Task: estimate the DFT (r2SCAN) result for a (010)-oriented slab of PdAuSn8 (~12 Å thick, indexed on the ordered crystal's axes, outermost Sn replaced by Ge) (remark: doubtful).
Answer: density of states within about 0.2 eV of the Fermi level 0.305 states/eV per atom

Task: estimate the DFT-PBEsol result for a Cd substitutional (site 2 of 2) in 4H-silver (#194) (1/36 substitution) (remark: doubtful: it includes the strain energy of another functional's geometry).
Answer: substitution energy -0.3 eV

Task: estimate the DFT-PBE result for the (010) surface plane of orthorhombic Sc4InN5 (#71) (9.1 Å thick).
Answer: ionization energy 3.9 eV

Q: What does DFT-PBEsol give for Pb at the Ti position in tetragonal ZrTiN2 (#123) (1/8 substitution)?
A: The density of states within about 0.4 eV of the Fermi level is 0.367 states/eV per atom.

Q: What does DFT-PBEsol give for AlB2-type chromium diboride (#191)?
A: The density of states within about 0.2 eV of the Fermi level is 0.855 states/eV per atom, the mean Fermi velocity is 2.639 10⁵ m/s, the spin polarisation near the Fermi level is 57.93 % and the largest spin moment on one atom is 0.645 μB.
As measured, it has an ordered moment of 0.5 μB (for Cr, in a cycloidal order, by neutron scattering, on a very thin sample).

Q: What does DFT (LDA) give for orthorhombic Na4ZnCdS4 (#23)?
A: The calculated band gap is 1.9 eV.

Q: What does rev-vdW-DF2 give for CdCl2-type cobalt(II) chloride?
A: The lattice constant a is 3.478 Å, the lattice constant c is 17.13 Å, the density is 3.604 g/cm³, the mean distance to the nearest neighbour is 2.415 Å and the mean spacing of the layers is 5.712 Å.
Measurements on it find a = 3.56, c = 17.44 Å (C19) and a density of 3.4 g/cm³ (298 K).

Q: What does HSE06@PBE give for the (110) surface plane of rutile-type silica (9.0 Å thick)?
A: The calculated band gap is 5.5 eV.
When bulk SiO2 (P42/mnm) is measured, the optical gap is 8.75 eV (single crystal, 290 K, optical absorption threshold).